{"formula": "rhombohedral KSc₃O₄", "sg": "R3̄m, rhombohedral", "xc": "r²SCAN", "ΔHf [eV/atom]": -3.06}
{"formula": "NbAgZn", "sg": "Cmme", "xc": "r²SCAN", "ΔHf [eV/atom]": -0.03}
{"formula": "Cs8Mo3O12(AsO4)", "sg": "P1", "xc": "r2SCAN+U", "ΔHf [eV/atom]": -2.07}
{"formula": "triclinic CaAl₃BO₇", "sg": "P1̄, triclinic", "xc": "HSE06", "ΔHf [eV/atom]": -3.02}
{"formula": "TlGd2CuO4", "sg": "P21/m", "xc": "r2SCAN+U+rVV10", "ΔHf [eV/atom]": -2.56}
{"formula": "rhombohedral LiMgTiSbO₆", "sg": "R3, rhombohedral", "xc": "r²SCAN", "ΔHf [eV/atom]": -2.52}
{"formula": "Heusler Co₂TiGa", "xc": "r²SCAN", "ΔHf [eV/atom]": -0.51, "observed": "formation enthalpy -217 kJ/mol (give or take 0.027, at 298 K, by direct synthesis calorimetry)"}
{"formula": "rhombohedral MgNiAl₆V₆O₂₄(AsO₄)₂", "sg": "R3, rhombohedral", "xc": "r2SCAN+rVV10", "ΔHf [eV/atom]": -2.43}
{"formula": "trigonal CsSc₅Al₂Hf₂N₁₀", "sg": "P3̄m1, trigonal", "xc": "r2SCAN+rVV10", "ΔHf [eV/atom]": -1.86}
{"formula": "Hf2N2Te", "sg": "Immm", "xc": "r²SCAN", "ΔHf [eV/atom]": -1.62}
{"formula": "tetragonal RuPt₈", "sg": "P4/nmm, tetragonal", "xc": "r²SCAN", "ΔHf [eV/atom]": 0.00}
{"formula": "cubic TiGeF₆", "sg": "P2₁3, cubic", "xc": "r²SCAN", "ΔHf [eV/atom]": -3.09}